DFT results

According to DFT-r2SCAN, the (211) surface of Ti6PtGa (Pm-3) has a surface energy of 2.04 J/m2. As measured, SnFeRu2 (Fm-3m) has a saturation moment per atom of 0.825 μB (Heusler, 77 K, in a field of 7 kOe). According to DFT-r2SCAN, L21 SnFeRu2 has a net moment of 1.09 μB/atom. At the r2SCAN+U level, V2TiO4 (P-1, no. 2) shows a bulk modulus of 166 GPa. According to the RPA on formation and cohesion (on r2SCAN's orbitals), Ti2ZrO (Cmmm, no. 65) has a cohesive energy by the RPA of 5.90 eV per atom. At the DFT-r2SCAN level, Mg4NaAs3 (P4/mmm, no. 123) shows an energy of formation of -0.69 eV/atom. At the r2SCAN+rVV10 level, SOF9P (Pnma, no. 62) shows an energy of formation of -2.27 eV/atom. In experiments on ZnS (phase not stated), the density is 4 g/cm³ (powder, typical pigment grade). In experiments on ZnS (zincblende, F-43m), the band gap is 3.7 eV (300 K). According to HSE06+D3, 15R-zinc sulfide (R3m, no. 160) has a computed least direct gap of 3.51 eV, a density of 4.20 g/cm³ and an energy above competing phases of -539 meV/atom. According to DFT-r2SCAN, Heusler SnMnRu2 has a volume of 14.9 Å³/atom. According to r2SCANh, NiBi2O6 (P4_2/mnm, no. 136) has a band gap by r2SCANh of 0.41 eV and an excess of the least direct gap over the band gap by r2SCANh of 0.00 eV. According to DFT-r2SCAN, OsY3 (Pnma, no. 62) has a bulk modulus of 67 GPa. According to DFT-r2SCAN, a (012)-oriented NiNbGe surface (Pnma, no. 62) (NM calculation) has a work function of 4.40 eV. According to r2SCAN+rVV10, CsS3Br2 (P-1, no. 2) has a volume of 32.8 Å³/atom. According to r2SCAN+rVV10, TmCoBr (P-3m1) has a volume of 22.8 Å³/atom. According to DFT-r2SCAN, YTa3O9 (P21/m) has a bulk modulus of 149 GPa. As measured, Fe2Ti (P63/mmc) has a volume of 13.00 Å³/atom (diffraction). According to DFT-r2SCAN, C14 Laves phase Fe2Ti has a volume of 13.3 Å³/atom. At the DFT-r2SCAN level, NiMn3 (I4/mmm, no. 139) shows a volume of 12.9 Å³/atom. According to DFT-HSE06, MnKI3 (Pnma, no. 62) has a computed least direct gap of 3.88 eV, a computed band gap with spin-orbit coupling of 3.64 eV, a density of 4.24 g/cm³ and an energy above competing phases of 18 meV/atom. At the DFT-r2SCAN level, Pb8Te (R-3m, no. 166) shows a shear modulus of 6 GPa and a Young's modulus of 17 GPa. According to DFT-r2SCAN, Zn5TeSe4 (I-4m2) has a volume of 23.8 Å³/atom. According to DFT-r2SCAN, ScAsTe (P4/nmm, no. 129) has a shear modulus of 38 GPa and a Young's modulus of 96 GPa. At the DFT-r2SCAN level, OsEu2H6 (Fm-3m, no. 225) (remark: not an altermagnet) shows a spin polarisation of a current along its best direction of 0.00 %, a largest altermagnetic splitting of 0.00 eV and a mean altermagnetic splitting of 0.000 eV. According to r2SCAN+DMFT at 600 K with a fixed double counting, paramagnetic, ZnIrTi (P-3m1, no. 164) has a paramagnet's gap by DMFT of 0.0 eV, a mass enhancement by DMFT of 1.06, an electronic heat capacity coefficient γ by DMFT, per formula unit of 1.5 mJ/(mol K²), an instantaneous local moment by DMFT of 1.573 μB and a lasting local moment by DMFT of 0.06 μB. At the DFT-r2SCAN level, RuY3 (Pnma, no. 62) shows a volume of 26.9 Å³/atom. At the r2SCAN+rVV10 level, GeI2Br2 (C2/c) shows a density of 4.24 g/cm³, an energy above competing phases of 8 meV/atom and a cohesive energy of 2.46 eV/atom. At the DFT-HSE06 level, 2H-CuAlO2 (P63/mmc) shows a computed band gap of 3.50 eV. At the r2SCAN+rVV10 level, Al2SiTe (P-4m2, no. 115) shows a bulk modulus of 60 GPa. At the DFT-r2SCAN level, ZnCd2O3 (Imm2, no. 44) shows a volume of 14.6 Å³/atom. According to the RPA on two polymorphs (on r2SCAN's orbitals), ilmenite lithium niobate has an energy above the other structure by the RPA of 38 meV per atom. According to DFT-r2SCAN, orthorhombic SnCu4S4 has a net moment of 0.00 μB/atom. At the DFT-HSE06 level, SnZnAsP (I2_12_12_1, no. 24) shows a computed least direct gap of 1.14 eV, a computed band gap with spin-orbit coupling of 1.07 eV, a density of 5.00 g/cm³ and an energy above competing phases of 5 meV/atom. According to DFT-r2SCAN, Cu2MgSiS4 (Pmn21) has an energy of formation of -0.85 eV/atom. According to DFT-r2SCAN, the (100) surface of CrFe3 (Pm-3m) has a surface energy of 2.44 J/m2.